With PBE+U, we obtain for Mg2CrMnF10 (P21/c) a volume per atom of 12.8 Å3/atom.
Calculations on SnCuO₂ (Pm) with rev-vdW-DF2 yield a ⟨d⟩ from the Cu site to its 4 NNs of 2.069 Å.
With r2SCAN meta-GGA, we obtain for CaSr₂F₆ (Immm) (remark: doubtful: it includes the strain energy of another functional's geometry) a heat of formation of -4.24 eV atom⁻¹.
Calculations on VTi₂HfO₈ (Pm) with HSE06 hybrid DFT yield a computed bandgap energy of 2.87 eV.
Calculations on Li5AgO2S (P4/mmm) (+0.75% uniaxial strain along [100]) with r2SCAN meta-GGA (remark: doubtful) yield a CBM effective mass of 0.81 m₀.
In the lab, VTaO5 (Pnma) at ambient pressure shows a volume of 16.19 Å³/atom (diffraction). With PET-OMat-S (machine-learned potential), we obtain for VTaO₅ (I4mm) (at 4 GPa) a volume per atom of 17.1 Å3/atom.
With PBE0, we obtain for NaFeF₃ (sodium iron trifluoride) (Cmcm) (spins alternating (001) planes) a computed bandgap energy of 4.43 eV.
Calculations on NbLiSO (Imm2) with SevenNet-l3i5 (machine-learned potential) yield a shear modulus (VRH average) of 19.52 GPa, a Young's modulus E in the Hill approximation of 52.04 GPa and a highest zone-center phonon frequency of the computed cell of 598.3 cm-1.
Calculations on hexagonal close-packed elemental magnesium with DFT (PBEsol) yield a lowest zone-centre optic mode frequency (negative when imaginary) of 127.6 cm-1.
With DFT-LDA, we obtain for NiPtMo (Imm2) a volume per atom of 13.2 Å3/atom.
With PET-OMat-S+D3(BJ) (machine-learned potential), we obtain for V2Sn2S7Se (P3m1) (+2% uniaxial strain along [11-20]) a strain energy of 2.423 meV atom⁻¹ and a tension-positive uniaxial stress of 1.852 GPa.
With DFT (PBEsol), we obtain for GaIn₂AlAs₂P₂ (Pmm2) a heat of formation of -0.29 eV atom⁻¹.
With HSE06@PBE, we obtain for SnHfO₄ (P4/mmm) (at 8 GPa) a computed direct gap E_g,dir of 2.744 eV.
With r2SCAN meta-GGA, we obtain for NbZrO₄ (P4̄m2) (-1.5% biaxial strain in the (001) plane) a strain along the (001) plane normal of 0.840 %.
With DFT (PBEsol), we obtain for Pb2SeTe (P-4m2) a heat of formation of -0.18 eV atom⁻¹.
Calculations on TiPbO₂Te (I4mm) with DFT (PBEsol) yield a near-Fermi-level density of states (DOS, window half-width ≈ 0.2 eV) of 0.275 states/eV per atom.